When orthorhombic LiCaH3 (lithium calcium hydride) in Imma is calculated with DFT (r2SCAN), the formation energy is -0.57 eV per atom.
When tetragonal SrF4 (strontium fluoride) in P4/nmm is calculated with hybrid DFT (HSE06), the formation energy is -2.26 eV per atom.
We ran DFT (PBE) on TlCr5Te6Se2 in C2/m and found that its formation energy is -0.28 eV per atom.
When tetragonal intermetallic AgCd in I4/mcm is calculated with DFT (r2SCAN), the formation energy is -0.01 eV per atom. Experimentally, AgCd (Pm-3m) has a formation enthalpy of -18 kJ/mol.
We ran DFT (PBE) on cubic HfSi (hafnium silicide) in Fm-3m and found that its formation energy is -0.56 eV per atom. When HfSi (Pnma) is measured, the formation enthalpy is -34 kcal/mol (298 K, listed as formation energy).
When orthorhombic intermetallic PrMnCo4 in Cmmm is calculated with DFT (r2SCAN), the formation energy is -0.03 eV per atom.
When Mg2NiRh4PtB2 in P4/mbm is calculated with DFT (r2SCAN), the formation energy is -0.49 eV per atom.
We ran DFT (PBE) on cubic intermetallic TiNb3Ru4 in Im-3m and found that its formation energy is -0.31 eV per atom.
We ran DFT (r2SCAN) on cubic CsNa2As (cesium sodium arsenide) in Fm-3m and found that its formation energy is -0.41 eV per atom.
When orthorhombic TaO(BO3) in Pmma is calculated with hybrid DFT (HSE06), the formation energy is -2.76 eV per atom.
We ran DFT (r2SCAN) on tetragonal K3Al2F9 (potassium aluminum fluoride) in P4/mmm and found that its formation energy is -3.52 eV per atom.
We ran DFT (r2SCAN) on trigonal CaMg2Sb2 (calcium magnesium antimonide) in P-3m1 and found that its formation energy is -0.89 eV per atom.
When triclinic BePdF6 (beryllium palladium fluoride) in P-1 is calculated with r2SCAN+rVV10, the formation energy is -2.15 eV per atom.
When Ca3LuCu in Cmcm is calculated with DFT (r2SCAN), the formation energy is -0.07 eV per atom.
When rhombohedral Ni3Fe3Se8 (nickel iron selenide) in R-3m is calculated with DFT (r2SCAN), the formation energy is -0.37 eV per atom.
We ran r2SCAN+rVV10 on La2CdTe4 in I-42d and found that its formation energy is -1.39 eV per atom.